Computed values

DFT (r2SCAN) run on Sc2TiVO6 in R3 (remark: not the ground state) finished: volume per atom = 11.0 Å³ per atom
Stillinger-Weber (force field) run on Hg2ZnSeTe2 in P3m1, #156, at a pressure of 4 GPa finished: volume per atom = 27.5 Å³ per atom
HISS+SOC run on Pt5CdSi in P4/mmm, #123 finished: volume per atom = 15.6 Å³ per atom
HISS run on cubic Mn3Ga in Fm-3m, #225 (remark: doubtful) finished: volume per atom = 16.5 Å³ per atom
r²SCAN+rVV10 run on GeClBr in C2/m, #12 finished: volume per atom = 28.8 Å³ per atom
DFT (r2SCAN) run on ErIrSi3 in I4mm, #107, uniaxially strained by +1.6% along [001] finished: volume per atom = 17.1 Å³ per atom
MS1 run on Mg4In3Ge in P4/mmm, #123 finished: volume per atom = 21.7 Å³ per atom
MACE-MPA-0 (machine-learned potential) run on SrCd2Sb2 in P-3m1, #164 finished: volume per atom = 31.4 Å³ per atom; vs experiment: volume 30.04 Å³/atom (diffraction)
hybrid DFT (HSE06) run on alpha-TeO2 in P41212 finished: volume per atom = 15.1 Å³ per atom; vs experiment: volume 14.70 Å³/atom (diffraction)
hybrid DFT (HSE06) run on Na3TaSe4 in I-42m, #121 finished: volume per atom = 32.6 Å³ per atom
DFT (r2SCAN) run on NaBaLaBr6 in P3, #143, (0001) plane strained biaxially by +0.5% finished: volume per atom = 30.9 Å³ per atom
PET-OMat-S (machine-learned potential) run on zircon-type GdVO4, (100) plane strained biaxially by -0.75% finished: volume per atom = 14.1 Å³ per atom; vs experiment: unstrained GdVO4 (I41/amd): volume 13.63 Å³/atom (diffraction)
hybrid DFT (HSE06) run on NaNbSe2 in P-6m2 finished: volume per atom = 20.3 Å³ per atom; vs experiment: NaNbSe2 (P63/mmc): volume 20.10 Å³/atom (diffraction)
DFT (r2SCAN) run on Hf2Ti6SiGe3 in C2, #5 finished: volume per atom = 16.8 Å³ per atom
DFT-PBEsol run on PtTl2F6 in P-3m1, #164 finished: volume per atom = 16.1 Å³ per atom
DFT (LDA) run on ordered Zr0.5Ti0.5Te2 in P2/m, #10, uniaxially strained by -1% along [001] finished: volume per atom = 26.6 Å³ per atom